Benchmark for Ba5Dy8Zn4O21 (I4/m)

Volume
- calculated, r²SCAN: 14.17 Å³/atom
- calculated, PBE0: 14.17 Å³/atom
- expt.: 14.36 Å³/atom (diffraction)